| compound | space group | case | theory | remark | result | expt. |
|---|---|---|---|---|---|---|
| ordered Mg₀.₅Zn₀.₅Se | Pmma, no. 51 | - | GW (G0W0 from r²SCAN) | - | theoretical lowest direct band-gap energy E_dir 3.041 eV | - |
| Be4SO3 | Amm2 | +2% biaxial strain in the (001) plane | optB86b-vdW | - | elastic strain energy 6.658 meV/atom; avg. in-plane stress (+ = tension) 6.027 GPa | - |
| ZrTiAs | I4/mmm, no. 139 | at 10 GPa | r²SCAN+SOC | - | near-Fermi-level density of states (DOS, window half-width ≈ 0.2 eV) 0.456 states/eV per atom | - |
| RuW₂AlN₄ | P3m1, no. 156 | - | GGA-PBEsol | - | theoretical E_gap 0.00 eV | - |
| ordered Sr₀.₇₅Ca₀.₂₅Sb₂ | Cm, no. 8 | - | r²SCAN | - | mean atomic volume 31.9 Å^3/atom | - |
| TaVMo₂ | C2/m, no. 12 | - | HSE | - | lowest zone-centre optic mode frequency (negative when imaginary) 159.0 cm^-1 | - |
| CaAg4P2 | Cmmm | at 10 GPa | r²SCAN | without LO-TO splitting | maximum zone-center phonon frequency (no LO-TO splitting) 479 cm^-1 | - |
| IrNiGe | P4/nmm, no. 129 | - | SevenNet-0 (machine-learned potential) | doubtful: it relaxed to a cell whose proportions differ from the given one's by over 8% | C11 158.2 GPa; C12 237.4 GPa; C13 146.9 GPa; C33 245.0 GPa; C44 -5.29 GPa | - |
| ScSb₂S₄Br | C2/m, no. 12 | - | r²SCAN | - | mean atomic volume 24.8 Å^3/atom | - |
| magnesium metavanadate | C2/m, no. 12 | - | r²SCAN | - | theoretical E_gap 2.97 eV | - |
| YAuZnAl₂ | I4mm, no. 107 | - | PET-MAD-S 1.6 (machine-learned potential) | - | C44 45.83 GPa; Voigt-Reuss-Hill Poisson ratio ν_VRH 0.313; vL (polycrystal) 4.511 km s⁻¹; aggregate shear-wave velocity VS 2.351 km s⁻¹; Debye temperature from elastic constants 293.6 K | - |
| AuCu₂In | P4/mmm, no. 123 | - | LDA | doubtful | mean carrier speed at the Fermi energy 11.23 10⁵ m/s | - |
| Sc₂RuCd₂ | I4/mmm, no. 139 | - | PET-OMat-S (machine-learned potential) | - | C44 45.16 GPa; Voigt-Reuss-Hill Poisson ratio ν_VRH 0.273; vL (polycrystal) 4.200 km s⁻¹; aggregate shear-wave velocity VS 2.347 km s⁻¹; Debye temperature from elastic constants 285.8 K | - |
| CsMgRhCl₆ | P312, no. 149 | - | PET-OMAD-S (machine-learned potential) | - | lowest zone-centre optic mode frequency (negative when imaginary) 47.76 cm^-1 | - |
| YbNi₄Zn | F-43m, no. 216 | - | r²SCAN | 4f moments left out | highest spin magnetic moment among all atomic sites 0.362 Bohr magnetons | - |
| RbKO | F-43m, no. 216 | - | LDA | - | GH 12.49 GPa; E_VRH 33.60 GPa; C11 73.15 GPa; C12 17.69 GPa; C44 6.84 GPa | - |
| Hf₆NiGe₂ | P-62m, no. 189 | +1% uniaxial strain along [0001] | r²SCAN | without LO-TO splitting | maximum zone-center phonon frequency (no LO-TO splitting) 223 cm^-1 | - |
| BaAgSeF | P4/nmm, no. 129 | +1% uniaxial strain along [100] | HSE | without LO-TO splitting | maximum zone-center phonon frequency (no LO-TO splitting) 260 cm^-1 | - |
| RbKN₂F | C2/m, no. 12 | - | r²SCAN | - | average nearest-neighbor distance around K (CN = 8) 2.863 Å; average nearest-neighbor distance around Rb (CN = 8) 2.943 Å | - |
| ordered Ga₀.₂₅In₀.₇₅As | P2/m, no. 10 | - | r²SCAN | - | heat of formation -0.06 eV/atom | - |
| ZrAl | Pnma | - | GGA-PBEsol | - | dimensionless electron–phonon coupling λel-ph 0.349; conduction-electron mean free path at 300 K 5.558 nm | - |
| Ca2GeO4 | Fddd | on the lattice of Sr2GeO4 | HISS | - | theoretical lowest direct band-gap energy E_dir 5.828 eV | - |
| magnesium metasilicate | R3c, no. 161 | - | GGA-PBEsol | without LO-TO splitting | maximum zone-center phonon frequency (no LO-TO splitting) 831 cm^-1 | MgSiO3 (R-3): highest zone-centre phonon 802 cm⁻¹ (powder, 293 K, Raman spectroscopy) |
| HfPdGe₂ | P4/mmm, no. 123 | - | SevenNet-0 (machine-learned potential) | - | heat of formation -0.56 eV/atom | - |